[DFT-r2SCAN] CoIrRuTa (No. 47), under uniaxial strain of +1.6% in the [100] direction: V/N = 14 Å³ per atom
[PET-OMat-S (machine-learned potential)] BiKRb₂F₆ (No. 225): V/N = 22 Å³ per atom [experiment: volume 20.56 Å³/atom (diffraction)]
[MACE-MPA-0 (machine-learned potential)] Hf5TiN6 (C2/m): V/N = 11 Å³ per atom
[PBE+D3(BJ)] ordered In₀.₂₅Ga₀.₇₅Sb (No. 160): V/N = 30 Å³ per atom
[PBE+D3(BJ)] HgTe (F-43m): V/N = 35 Å³ per atom [experiment: volume 33.85 Å³/atom (diffraction)]
[DFT-PBE] Bi₂Li₂Se₃S (No. 44): V/N = 24 Å³ per atom
[PET-OMat-S (machine-learned potential)] Pt₃Fe₁₃ (No. 123): V/N = 13 Å³ per atom
[DFT-PBE] PdPtSi₂ (No. 26): V/N = 15 Å³ per atom
[DFT-PBEsol] Sb₂FeAlO₆ (No. 12): V/N = 11 Å³ per atom
[PET-OMAD-S (machine-learned potential)] Al₅MoTi₂ (No. 25): V/N = 15 Å³ per atom
[PBE+D3(BJ)] TaTe₂ (No. 166): V/N = 26 Å³ per atom [experiment: TaTe2 (C2/m): volume 26.32 Å³/atom (diffraction)]
[DFT-PBE] SnPb₄Te₅ (No. 139): V/N = 35 Å³ per atom
[MACE-MPA-0 (machine-learned potential)] TaVC2 (P-6): V/N = 11 Å³ per atom
[MACE-MPA-0 (machine-learned potential)] ordered Ge₀.₇₅Si₀.₂₅O₂ (No. 12): V/N = 9 Å³ per atom
[DFT-PBEsol] CsCl-type CsBr (Pm-3m): V/N = 38 Å³ per atom
[DFT (LDA)] ZnHgSeTe (No. 160): V/N = 27 Å³ per atom
[DFT-PBEsol] CaZnMnO4 (I4mm): V/N = 11 Å³ per atom
[DFT-PBE] GaInAsP (No. 6): V/N = 25 Å³ per atom
[MACE-MPA-0 (machine-learned potential)] WHfO₅ (No. 31): V/N = 15 Å³ per atom
[MACE-MPA-0 (machine-learned potential)] FeTiBi₂O₆ (No. 38), (001) in-plane biaxial strain of -3%: V/N = 15 Å³ per atom
[MACE-MPA-0 (machine-learned potential)] MgCu₂SiSe₄ (No. 164): V/N = 24 Å³ per atom [experiment: MgCu2SiSe4 (Pmn21): volume 21.98 Å³/atom (293 K, diffraction)]
[rev-vdW-DF2] BiCaS₂F (No. 129): V/N = 22 Å³ per atom
[PET-OMat-S (machine-learned potential)] Ni₉Pt₂Mn (No. 123): V/N = 12 Å³ per atom
[vdW-DF-cx] ZrSe2 (P-3m1): V/N = 25 Å³ per atom